theta-NTa (P-6m2, No. 187), uniaxial strain ∥ [0001]: +2.4%
functional: PBE
average volume per atom: 11.1 Å³/atom
expt.: unstrained NTa (P-6m2): volume = 10.78 Å³/atom (diffraction)

hexagonal BiK3 (P63/mmc, No. 194)
functional: CHGNet 0.3.0+D3(BJ) (machine-learned potential)
average volume per atom: 43.4 Å³/atom
expt.: volume = 45.17 Å³/atom (diffraction)